Calculated properties

At the PET-MAD-S 1.6 (machine-learned potential) level, rhombohedral ordered AlP₀.₄Sb₀.₆ in R3m shows a volume of 25.7 Å³ per atom.
According to DFT-PBEsol, rhombohedral K₃CuC₄N₄ in R3c has a volume of 19.0 Å³ per atom.
According to DFT-r2SCAN, AuPd5As in P4/mmm has a volume of 16.0 Å³ per atom.
According to DFT-PBEsol, rhombohedral NaNbO₂ in R3m has a volume of 10.9 Å³ per atom. When NaNbO2 (P63/mmc) is measured, the volume is 11.01 Å³/atom (diffraction).